Q: What does PBEsol give for YScPdAg [No. 38] (remark: without LO-TO splitting)?
A: The maximum zone-center phonon frequency (no LO-TO splitting) is 211 cm⁻¹.

Q: What does PBEsol give for HfSnO₄ [No. 65] (under 7.5 GPa) (remark: without LO-TO splitting)?
A: The maximum zone-center phonon frequency (no LO-TO splitting) is 802 cm⁻¹.

Task: estimate the PBEsol result for AgNi₃Al₄ [No. 65] (remark: without LO-TO splitting).
Answer: maximum zone-center phonon frequency (no LO-TO splitting) 359 cm⁻¹

Task: estimate the HSE06 result for LiHSe [Cc] (+1.6% uniaxial strain along [001], other dimensions held) (remark: without LO-TO splitting).
Answer: maximum zone-center phonon frequency (no LO-TO splitting) 2388 cm⁻¹

Q: What does LDA give for RbLiWO₄ [No. 82] (-3.6% [001] uniaxial strain) (remark: without LO-TO splitting)?
A: The maximum zone-center phonon frequency (no LO-TO splitting) is 958 cm⁻¹.

Task: estimate the PET-OMAD-S (machine-learned potential) result for In₂Al₂NSb₃ [No. 38] (remark: without LO-TO splitting).
Answer: maximum zone-center phonon frequency (no LO-TO splitting) 852 cm⁻¹

Task: estimate the SevenNet-0+D3(BJ) (machine-learned potential) result for La₂AlInO₆ [No. 148] (remark: without LO-TO splitting).
Answer: maximum zone-center phonon frequency (no LO-TO splitting) 691 cm⁻¹

Q: What does PBEsol give for NbMoPd [P4/nmm] (+1% biaxial strain in the (001) plane) (remark: without LO-TO splitting)?
A: The maximum zone-center phonon frequency (no LO-TO splitting) is 259 cm⁻¹.

Q: What does PBEsol give for AlIn3N2PAs [P1] (-2% uniaxial strain along [001]) (remark: without LO-TO splitting)?
A: The maximum zone-center phonon frequency (no LO-TO splitting) is 658 cm⁻¹.

Task: estimate the PET-OMat-S (machine-learned potential) result for MoGaO₄ [No. 65] (remark: doubtful: it relaxed to a cell whose proportions differ from the given one's by over 8%; without LO-TO splitting).
Answer: maximum zone-center phonon frequency (no LO-TO splitting) 765 cm⁻¹

Q: What does PBEsol give for InGaAl₃P₅ [No. 44] ((001) biaxial strain, ε = -1%) (remark: without LO-TO splitting)?
A: The maximum zone-center phonon frequency (no LO-TO splitting) is 468 cm⁻¹.

Q: What does PET-OMAD-S (machine-learned potential) give for Ga₃AlAsSb₃ [No. 156] (-3% [112̄0] uniaxial strain) (remark: without LO-TO splitting)?
A: The maximum zone-center phonon frequency (no LO-TO splitting) is 327 cm⁻¹.

Q: What does rVV10 give for TaWSe₂Te₂ [No. 156] ((0001) biaxial strain, ε = -0.5%) (remark: without LO-TO splitting)?
A: The maximum zone-center phonon frequency (no LO-TO splitting) is 257 cm⁻¹.

Q: What does PBEsol give for zinc-blende ZnS [F-43m] (+1.6% biaxial strain in the (110) plane, other dimensions held) (remark: without LO-TO splitting)?
A: The maximum zone-center phonon frequency (no LO-TO splitting) is 265 cm⁻¹.
Measurements on unstrained ZnS (F-43m) find a highest zone-centre phonon of 278 cm⁻¹ (at 16 K, by Raman scattering).

Q: What does PET-OMAD-S (machine-learned potential) give for Si₅CGe₄ [No. 119] ([110], [001] shear strain component = +1.2%) (remark: without LO-TO splitting)?
A: The maximum zone-center phonon frequency (no LO-TO splitting) is 543 cm⁻¹.

Q: What does PBEsol give for BaY₄Ca [No. 123] (remark: without LO-TO splitting)?
A: The maximum zone-center phonon frequency (no LO-TO splitting) is 166 cm⁻¹.

Q: What does r2SCAN+rVV10 give for GeO [P63mc] (remark: without LO-TO splitting)?
A: The maximum zone-center phonon frequency (no LO-TO splitting) is 645 cm⁻¹.

Task: estimate the PBEsol result for La₆LuScO₂ [No. 225] (+1% biaxial (001) strain at constant perpendicular cell length) (remark: without LO-TO splitting).
Answer: maximum zone-center phonon frequency (no LO-TO splitting) 333 cm⁻¹

Task: estimate the LDA result for MgPd₂Zn₃ [No. 191] (remark: without LO-TO splitting).
Answer: maximum zone-center phonon frequency (no LO-TO splitting) 340 cm⁻¹

Task: estimate the r²SCAN result for InGa₂Al₂P₅ [No. 160] (remark: without LO-TO splitting).
Answer: maximum zone-center phonon frequency (no LO-TO splitting) 460 cm⁻¹

Task: estimate the LDA result for YSeI [No. 59] (-3% biaxial (001) strain at constant perpendicular cell length) (remark: without LO-TO splitting).
Answer: maximum zone-center phonon frequency (no LO-TO splitting) 249 cm⁻¹

Q: What does MACE-MPA-0 (machine-learned potential) give for Y₆BiO₁₂ [No. 148] (-0.8% [0001] uniaxial strain) (remark: without LO-TO splitting)?
A: The maximum zone-center phonon frequency (no LO-TO splitting) is 607 cm⁻¹.

Q: What does PBEsol give for BiNbO4 [Cmc21] (+2.25% uniaxial strain along [010]) (remark: without LO-TO splitting)?
A: The maximum zone-center phonon frequency (no LO-TO splitting) is 864 cm⁻¹.
In experiments on unstrained BiNbO4 (Pnna), the highest zone-centre phonon is 894 cm⁻¹ (powder, Raman scattering at room temperature).

Task: estimate the HSE06 result for Y₂Rh [No. 166] (cell parameters taken from La₂Rh) (remark: doubtful: it relaxed to a cell whose proportions differ from the given one's by over 8%; without LO-TO splitting).
Answer: maximum zone-center phonon frequency (no LO-TO splitting) 151 cm⁻¹

Task: estimate the r²SCAN result for Hf₂ZrGeO₈ [No. 82] (remark: without LO-TO splitting).
Answer: maximum zone-center phonon frequency (no LO-TO splitting) 769 cm⁻¹

Task: estimate the PBEsol result for CsY2TlTe4 [P-6m2] (remark: without LO-TO splitting).
Answer: maximum zone-center phonon frequency (no LO-TO splitting) 189 cm⁻¹

Q: What does PBEsol give for SrPd₂In [No. 194] (-1% [112̄0] uniaxial strain) (remark: without LO-TO splitting)?
A: The maximum zone-center phonon frequency (no LO-TO splitting) is 194 cm⁻¹.

Task: estimate the r²SCAN result for SiO₂ [No. 20] (remark: without LO-TO splitting).
Answer: maximum zone-center phonon frequency (no LO-TO splitting) 1259 cm⁻¹
Experiment gives SiO2 (rutile (stishovite), P42/mnm) a highest zone-centre phonon of 967 cm⁻¹ (Raman scattering).

Q: What does HSE06 give for Ti₂CuGe [No. 123] (remark: without LO-TO splitting)?
A: The maximum zone-center phonon frequency (no LO-TO splitting) is 333 cm⁻¹.

Task: estimate the MACE-MPA-0 (machine-learned potential) result for YGa₄AlAs₆ [No. 156] (remark: without LO-TO splitting).
Answer: maximum zone-center phonon frequency (no LO-TO splitting) 315 cm⁻¹

Task: estimate the PBEsol result for TaMo₃ [No. 71] ([010], [001] shear strain component = +1.5%) (remark: without LO-TO splitting).
Answer: maximum zone-center phonon frequency (no LO-TO splitting) 262 cm⁻¹

Q: What does HSE06 give for NiCu₃Ga₂ [No. 164] (remark: without LO-TO splitting)?
A: The maximum zone-center phonon frequency (no LO-TO splitting) is 254 cm⁻¹.